Calculated properties

Task: estimate the MS2 result for BaLaFeNbO6 [I-4] (remark: doubtful).
Answer: formation energy per atom -2.82 eV/atom

Task: estimate the HSE12 result for post-perovskite CaPtO3 (+2.25% shear strain between [100] and [010]).
Answer: calculated VBM–CBM gap 3.56 eV

Task: estimate the HSE06 hybrid DFT result for AgAlSe2 [Pna2_1].
Answer: volume per atom 24.9 Å^3/atom
Measurements on AgAlSe2 (I-42d) find a volume of 23.83 Å³/atom (diffraction).

Task: estimate the PET-OMAD-S (machine-learned potential) result for LaYSbAs [R3m].
Answer: volume per atom 28.7 Å^3/atom

Q: What does PET-OMAD-S (machine-learned potential) give for CdSnBr6 [R-3]?
A: The elastic stiffness c44 is 14.53 GPa, the Poisson's ratio from the Hill-averaged bulk and shear moduli is 0.274, the longitudinal sound velocity vl (polycrystalline) is 2.806 km/s, the transverse wave speed cT in a polycrystalline solid is 1.566 km/s and the θD from the mean sound velocity is 168.8 K.

Q: What does r2SCAN meta-GGA give for In2SbAl2P5 [I-4m2]?
A: The calculated VBM–CBM gap is 0.00 eV.

Q: What does HSE06+D3 give for C7H4Cl2O [P2_1]?
A: The a is 3.895 Å, the unit cell dimension b is 14.91 Å, the unit cell dimension c is 6.199 Å, the density is 1.614 g/cm3, the average nearest-neighbor distance is 1.250 Å and the conventional-cell β is 90.49 deg.
When it is measured, a = 3.809, b = 14.889, c = 6.201 Å (single crystal, 120 K, single-crystal X-ray diffraction, on the paper's own axes).

Q: What does r2SCAN meta-GGA give for Y3AsS [P2_1/m]?
A: The formation energy per atom is -1.59 eV/atom.

Q: What does HSE06 hybrid DFT give for WMoAuAl5 [Pmm2]?
A: The lowest zone-center optical phonon frequency (negative if imaginary) is 80.22 cm^-1.

Task: estimate the PBEsol+DMFT result for LaPdGaSi [Cmcm].
Answer: max. long-lived d moment (PM state) 0.029 μ_B, largest instantaneous d-electron local moment 0.794 μ_B and quasiparticle mass enhancement 1.005

Q: What does MN12-L give for ScHfAl4 [F-43m]?
A: The power reflection coefficient at 589 nm is 63.16 %, the index of refraction n for 589 nm light is 4.181, the extinction coefficient k at 589 nm is 4.307, the index of refraction n for 193 nm light is 1.357 and the extinction coefficient k at 193 nm is 2.677.

Task: estimate the DFT-LDA result for PtCu [P2_13].
Answer: DOS within ~0.2 eV of EF 0.791 states/eV per atom

Task: estimate the PET-OMat-S (machine-learned potential) result for Ru4Cu3Ag2 [Imm2].
Answer: incompressibility 154 GPa

Q: What does r2SCAN meta-GGA give for TaCo8 [I4/mmm] (spins ferromagnetic) (remark: doubtful: it includes the strain energy of another functional's geometry)?
A: The formation energy per atom is 0.02 eV/atom.

Task: estimate the GGA-PBEsol result for MnFe3Ga4 [P4/mmm].
Answer: transverse wave speed cT in a polycrystalline solid 3.124 km/s and θD from the mean sound velocity 455.9 K

Task: estimate the GGA-PBEsol result for LuCo [Cmcm].
Answer: volume per atom 17.8 Å^3/atom